Simulation summary

GGA-PBEsol predicts that alpha-CsPbI3 (Pm-3m) has a volume of 49 Å³ per atom. Experiment gives CsPbI3 (Pnma) a volume of 44.39 Å³/atom (293 K, diffraction).